* InGa2PSb2 [P3m1, No. 156], at 2 GPa: r2SCAN+SOC density of states within about 0.2 eV of the Fermi level 0.066 states/eV per atom
* BaAlInSe2Te2 [Ama2, No. 40]: r2SCAN+D3(BJ)-ATM hole mass (harmonic mean over directions) 0.744 m_e, energy of mixing from BaAl2Se2Te2 and BaIn2Se2Te2 in the Cccm structure 5.061 meV/atom
* Zn2SeTe [P3m1, No. 156]: HISS+SOC calculated band gap 1.5 eV; vs lab value: ZnSe0.5Te0.5 (alloy, F-43m): band gap 2.12 eV
* TaNbGe2Si2 [C2/m]: r2SCAN meta-GGA electron-phonon coupling constant λ 0.303, electrons' mean free path at 300 K 12.25 nm
* RbCaH2F [P4/mmm, No. 123], -0.8% uniaxial strain along [100]: r2SCAN meta-GGA lattice constant c 4.468 Å, density 2.718 g/cm³, mean distance to the nearest neighbour 2.419 Å, shortest distance from Ca to its first shell of neighbours 2.228 Å, longest distance from Ca to its first shell of neighbours 2.248 Å, mean transverse strain 0.098 %
* YGaAl2 [P4/mmm, No. 123]: MACE-MPA-0 (machine-learned potential) volume 19 Å³/atom
* CoPtMn [Imm2, No. 44]: PET-OMat-S (machine-learned potential) lowest optical phonon at the zone centre (negative if imaginary) 141.4 cm⁻¹
* Ti2Co [I4/mcm, No. 140]: DFT-LDA density of states within about 0.2 eV of the Fermi level 1.319 states/eV per atom
* PdSbAs [Pmn2_1, No. 31], +1.6% biaxial strain in the (001) plane: optB88-vdW volume 23 Å³/atom
* Ga4BAs5 [I-4m2], -1% uniaxial strain along [100]: GFN1-xTB (tight binding) lowest optical phonon at the zone centre (negative if imaginary) 42.36 cm⁻¹
* Lu2PdAg [P4/mmm, No. 123]: MACE-MPA-0 (machine-learned potential) shear modulus (Hill average) 29.79 GPa, Young's modulus (Hill average) 79.35 GPa, elastic constant C11 123.5 GPa, elastic constant C12 64.83 GPa, elastic constant C13 59.27 GPa, elastic constant C33 100.0 GPa
* BaSr3S4 [P4/mmm, No. 123]: r2SCAN meta-GGA volume 29 Å³/atom
* Ga5P4As [R3m, No. 160]: r2SCAN+SOC calculated band gap 1.6 eV; vs lab value: Ga5P4As (alloy, F-43m): band gap 2.2 eV (300 K)
* SrGaAlTe4 [P4/nbm]: r2SCAN meta-GGA volume 34 Å³/atom
* MgZnO2 [I-42d, No. 122]: PET-OMat-S (machine-learned potential) mean lattice thermal conductivity at 300 K 28.21 W/(m K), lattice thermal conductivity across the c axis at 300 K 27.62 W/(m K), lattice thermal conductivity along the c axis at 300 K 29.38 W/(m K), mean lattice thermal conductivity at 300 K with a single isotope of each element 29.76 W/(m K)
* CrW3Sb8 [P422, No. 89]: PBEsol+DMFT (remark: not the ground state) largest lasting moment of a d shell in the paramagnet 3.496 μB, largest instantaneous moment of a d shell 3.733 μB
* CaAuZn2Sn [Fmm2, No. 42]: HSE06 hybrid DFT density of states within about 0.4 eV of the Fermi level 0.388 states/eV per atom
* MnAlTe [F-43m, No. 216]: r2SCAN meta-GGA (remark: not the ground state; without LO-TO splitting) highest zone-center phonon frequency 63 cm-1
* Ca3AlGa2Si2NbO14 [C2, No. 5]: MGGAC (remark: doubtful) hole mass (harmonic mean over directions) 3.590 m_e
* CuPd [P3m1, No. 156]: vdW-DF3-opt2 volume 13 Å³/atom; vs lab value: CuPd (Pm-3m): volume 13.34 Å³/atom (diffraction)
* KTlPb2Cl6 [R3, No. 146]: DFT (PBEsol) (remark: without LO-TO splitting) highest zone-center phonon frequency 234 cm-1
* POFCl2 [P2_1/c, No. 14], at 6 GPa: MACE-MPA-0+D3(BJ) (machine-learned potential) volume 17 Å³/atom
* dicobalt nitride [Pnnm, No. 58], +3.6% shear strain between [010] and [100]: r2SCAN meta-GGA density of states within about 0.2 eV of the Fermi level 0.792 states/eV per atom, energy relative to the unstrained cell 5.461 meV/atom, shear stress 5.473 GPa
* CdCo2P2 [I4/mmm], +1.5% biaxial strain in the (100) plane: optB88-vdW volume 14 Å³/atom
* Si5CGe4 [I-4m2, No. 119], at 6 GPa: DFT (PBEsol) density of states within about 0.2 eV of the Fermi level 0.095 states/eV per atom
* Al6As5Sb [Pmm2, No. 25]: HSE06 hybrid DFT calculated smallest direct gap 1.540 eV
* Al4AsSb3 [P-4m2]: r2SCAN meta-GGA formation energy -0.3 eV/atom
* Mg5S3Te2 [I-4m2]: MACE-MPA-0 (machine-learned potential) bulk modulus 47 GPa
* KNaAsH [P3m1, No. 156]: r2SCAN meta-GGA calculated band gap 1.2 eV
* ZrAlC2 [P4/mmm]: r2SCAN-L density of states within about 0.2 eV of the Fermi level 0.637 states/eV per atom, mean Fermi velocity 4.314 10⁵ m/s
* PtCo2Al [I-4m2, No. 119]: DFT (PBEsol) density 11.50 g/cm³, mean distance to the nearest neighbour 2.566 Å, lattice constant a 3.734 Å, lattice constant c 7.043 Å, mean distance from the Co site to its 12 nearest neighbours 2.591 Å
* In4N2PAs [Cm]: DFT (PBEsol) volume 21 Å³/atom